Calculated properties

Na2Pt4Se3S3 [Cm] | GGA-PBE | mean distance from Na to its 6 nearest neighbours: 3.155 Å
MnCo<sub>2</sub>ZnF<sub>8</sub> [Pm] | PBE+U | calculated band gap: 0.0 eV
TiCo2Mn [Fm-3m], (110) surface, 6.0 Å film | r²SCAN (remark: doubtful) | magnetic moment: 1.2 μB/atom
MnFe5 [P2/m] | GGA-PBEsol | shortest distance between two atoms: 2.393 Å
delafossite CuScO<sub>2</sub> [R-3m], neutral point defect H<sub>i</sub>, 28 atoms per supercell | HSE (remark: doubtful) | calculated widest gap near the Fermi level: 1.477 eV [measured: undoped CuScO2 (3-layer polytype, R-3m): optical gap 3.88 eV (powder, UV-vis absorption spectra)]
ordered W<sub>0.5</sub>Mo<sub>0.5</sub>S<sub>1.5</sub>Se<sub>0.5</sub> [Pm] | HSEsol | calculated band gap: 1.3 eV
Ca<sub>2</sub>AgSi, (010)-oriented film, ~8 Å thick, indexed on the ordered crystal's axes, outermost Ag replaced by Hg | PBE+rVV10L | calculated band gap: 0.0 eV
Be<sub>12</sub>Ti [I4/mmm], neutral point defect V<sub>Ti</sub>, supercell size: 52 atoms, chemical potential limit: Be-rich | LAK (remark: doubtful: it includes the strain energy of another functional's geometry) | formation energy: 2.6 eV